First-principles data

PBE+D3(BJ) run on tetragonal SrCu2Ge2 (I4/mmm), (100) surface plane, film 8.4 angstroms in thickness finished: work function Φ = 3.9 eV
PBE run on orthorhombic InGaAsSb (Pmm2), (010) surface plane, film 6.6 angstroms in thickness (remark: doubtful) finished: work function Φ = 4.5 eV
WC run on TaNbN2 (Imm2), (100) surface, 8.8 Å film finished: work function Φ = 3.9 eV
PBE run on rhombohedral PtTe (R-3m), free-standing 2D crystal, number of layers: 2 finished: work function Φ = 4.5 eV
PBE run on orthorhombic Ru3Rh (Pmmn), (010) surface plane, film 6.5 angstroms in thickness finished: work function Φ = 5.1 eV
LDA run on TiVS4 (P2/m), sheet, 2 layers (remark: doubtful) finished: work function Φ = 5.8 eV
r2SCAN run on Ni2Ge (Pnma), (010) surface, 3.8 Å film finished: work function Φ = 4.8 eV
PBEsol run on HfMoP (P-62m), (10-10) surface, 12.0 Å film finished: work function Φ = 3.6 eV
revPBE run on VMnP (P4/nmm), (100) surface, 8.7 Å film (remark: doubtful) finished: work function Φ = 3.8 eV
LDA run on B2 NiAl (Pm-3m), (110) surface, 14.2 Å film finished: work function Φ = 4.9 eV; vs experiment: work function = 4.8 eV (single crystal, (110) face)
PBE run on B1 indium nitride, (001) surface plane, film 11.6 angstroms in thickness (remark: doubtful) finished: work function Φ = 4.2 eV
PBE run on PdNiGe (P4/nmm), (100) surface, 5.5 Å film finished: work function Φ = 4.6 eV
rSCAN run on strontium digermanide, (11-20) slab, ~8 Å thick, outermost Sr replaced by La finished: work function Φ = 4.0 eV
PBEsol run on FeCoNi2 (Pmmm), (110) surface, 4.0 Å film finished: work function Φ = 5.1 eV
PBEsol run on Cu2Sb-type manganese aluminum germanide, (001) surface plane, film 17.5 angstroms in thickness finished: work function Φ = 4.7 eV
PBEsol run on monoclinic IrCS4 (P21/c), (010) surface plane, film 11.3 angstroms in thickness finished: work function Φ = 5.0 eV
optB88-vdW run on BeNi, (110) slab, ~11 Å thick, outermost Be replaced by Zn finished: work function Φ = 4.7 eV
PBEsol run on Li3Cd (Fm-3m), (110) surface, 13.9 Å film finished: work function Φ = 3.3 eV
r2SCAN run on monoclinic In3Cu5O4 (P2), (100) surface plane, film 9.0 angstroms in thickness finished: work function Φ = 3.7 eV
PBE run on LaNiZn (P-62m), (10-10) surface, 6.3 Å film finished: work function Φ = 2.7 eV
PBEsol run on NbAs (I41md), (110) surface, 6.1 Å film finished: work function Φ = 3.9 eV
PBEsol run on cadmium oxide, (001) slab, film thickness ~12 Å (remark: doubtful) finished: work function Φ = 5.0 eV
PBE run on niobium disulfide, free-standing 2D crystal finished: work function Φ = 5.4 eV
r2SCAN run on orthorhombic cobalt monophosphide (Pnma), (100) surface plane, film 10.0 angstroms in thickness finished: work function Φ = 5.2 eV
WC run on TaWMo, (100) film, about 8 Å thick (on the ordered crystal's own axes) finished: work function Φ = 4.1 eV
rev-vdW-DF2 run on Pt2Mo-type VNi2 (Immm), (100) surface plane, film 5.0 angstroms in thickness finished: work function Φ = 4.6 eV
PBEsol run on orthorhombic CoNiSi4 (Pmmn), (100) surface plane, film 7.5 angstroms in thickness finished: work function Φ = 5.1 eV
WC run on monoclinic TiWNi4 (C2/m), (100) surface plane, film 3.9 angstroms in thickness finished: work function Φ = 4.3 eV
PBEsol run on orthorhombic Lu2Al2GeSi (Imm2), (100) surface plane, film 4.0 angstroms in thickness finished: work function Φ = 3.8 eV
r2SCAN run on hexagonal Pt2CdSn (P-6m2), (11-20) surface plane, film 6.2 angstroms in thickness finished: work function Φ = 4.6 eV
r²SCAN+rVV10 run on orthorhombic WGeSi (Cmcm), (110) surface plane, film 12.1 angstroms in thickness finished: work function Φ = 4.7 eV
HSEsol run on tetragonal niobium phosphide (I41md), (110) surface plane, film 4.7 angstroms in thickness finished: work function Φ = 4.7 eV